Calculated properties

[GGA-PBE] ordered Mg0.5Cd0.5Te [#160] (remark: doubtful): static εr = 9.9
[GGA-PBEsol] LaH2F [#191]: static εr = 15.3
[PBE+D3(BJ)] ordered W0.5Mo0.5S2 [#6], under biaxial strain of +1.5% in the (001) plane: static εr = 12.8
[PBE+D3(BJ)] InScO3 [#156] (remark: doubtful): static εr = 20.7
[GGA-PBEsol] ordered AlP0.5As0.5 [#115], uniaxial [110] strain of -1% (remark: doubtful): static εr = 11.0
[GGA-PBEsol] thorium titanate [#15], uniaxial [010] strain of -1%: static εr = 33.5
[GGA-PBE] GeHf2O6 [C222], +1% biaxial strain in the (100) plane: static εr = 4.9
[GGA-PBE] Cs2PtCl6 [Fm-3m], +1.5% uniaxial strain along [001]: static εr = 6.2
[GGA-PBEsol] ordered CsI0.5Br0.5 [#225]: static εr = 8.7
[r2SCAN+D3(BJ)-ATM] SbI3Cl8 [#2], uniaxial [100] strain of +1%: static εr = 6.9
[r²SCAN] α-gallium oxide, under biaxial strain of -2.4% in the (0001) plane: static εr = 12.9; vs lab value: Ga2O3 (alpha, corundum, R-3c): static permittivity 18.01 (film, along c, 300 K, infrared ellipsometry with LST relation)
[PBE+D3(BJ)] ordered Hf0.5Zr0.5S2 [#164]: static εr = 33.6
[GGA-PBEsol] geikielite (MgTiO3) [R-3]: static εr = 18.8; vs lab value: static permittivity 16 (microwave circulator material)
[GGA-PBE] ordered Ba0.5Sr0.5Hf0.5Ti0.5O3 [#25]: static εr = 63.8
[GGA-PBEsol] KSr2AsCl2 [#187] (remark: doubtful): static εr = 13.0
[GGA-PBEsol] Mg3CTe [#221], under biaxial strain of +2.4% in the (001) plane (remark: doubtful): static εr = 32.4
[GGA-PBE] layered hexagonal aluminum nitride [#194] (remark: doubtful): static εr = 23.7; vs lab value: AlN (P63mc): static permittivity 8.9
[GGA-PBE] ordered GaP0.5As0.5 [#156] (remark: doubtful): static εr = 14.1
[GGA-PBE] w-BN [P63mc]: static εr = 6.9; vs lab value: BN (phase not stated): static permittivity 7.1 (298 K, from infrared measurement)
[GGA-PBE] ordered Sn0.5Si0.5O2 [#82]: static εr = 5.1
[GGA-PBE] InGaAlP3 [#44], (001) plane strained biaxially by +2%, remaining dimensions unchanged (remark: doubtful): static εr = 13.4
[GGA-PBE] PbSiC2 [P-4m2] (remark: doubtful): static εr = 16.8
[r²SCAN] vacancy-ordered double perovskite cesium tellurium chloride [#225], under biaxial strain of +2% in the (001) plane: static εr = 6.9
[GGA-PBEsol] 2H-gallium phosphide (remark: doubtful): static εr = 12.3; vs lab value: GaP (cubic, F-43m): static permittivity 11.1